When ordered W0.75Mo0.25S0.5Se1.5 (No. 6) is calculated with HSE06@PBE, the computed minimum direct energy gap is 1.586 eV. When 2H-WSe2 (No. 194) is calculated with rVV10, the volume is 21.5 Å³ per atom. As measured, WSe2 (P63/mmc) has a volume of 20.26 Å³/atom (diffraction).